First-principles data

Within CHGNet 0.3.0 (machine-learned potential), V2Ni2PtPd (Pmm2) (-0.5% biaxial strain parallel to (100)) (remark: without LO-TO splitting) is found to have a top zone-centre optical mode of 208 cm⁻¹.
NiAs-type AlAs (P63/mmc) (-1.2% biaxial strain in the (0001) plane) was studied in PET-MAD-S 1.6 (machine-learned potential) (remark: without LO-TO splitting), where its top zone-centre optical mode equals 381 cm⁻¹. Measurements on unstrained AlAs (zinc blende, F-43m) find a highest zone-centre phonon of 363 cm⁻¹ (Raman).
Sc2Co2MnCuGe4 (C222) was studied in DFT-r2SCAN (remark: without LO-TO splitting), where its top zone-centre optical mode equals 321 cm⁻¹.
Within r2SCAN+D3(BJ), Sn3S2Se4 (P-3m1) (remark: without LO-TO splitting) is found to have a top zone-centre optical mode of 333 cm⁻¹.
Rb2Na2HgAs2 (R-3m) was studied in DFT (LDA) (remark: without LO-TO splitting), where its top zone-centre optical mode equals 261 cm⁻¹.
WNi3In2 (P4/mmm) was studied in DFT-r2SCAN (remark: without LO-TO splitting), where its top zone-centre optical mode equals 215 cm⁻¹.
Within MACE-MPA-0 (machine-learned potential), NiGaGe (P4/nmm) (remark: without LO-TO splitting) is found to have a top zone-centre optical mode of 223 cm⁻¹.
LaOsSi3 (I4mm) was studied in DFT-PBEsol (remark: without LO-TO splitting), where its top zone-centre optical mode equals 402 cm⁻¹.